crystal & symmetry & system & experiment & theory & volume [Å³/atom] \\
\hline
face-centered cubic Pt & - & - & volume 15.09 Å³/atom (diffraction) & SCAN & 15 \\
C$_4$Si$_3$Ti & #25 & -0.5% biaxial strain in the (001) plane & - & r2SCAN+D3(BJ)-ATM & 11 \\
Si$_2$TaW & #38 & - & - & DFT (LDA) & 14 \\
GaTi$_3$Zn$_2$ & #123 & -1.5% biaxial strain in the (001) plane & - & DFT-PBEsol & 15 \\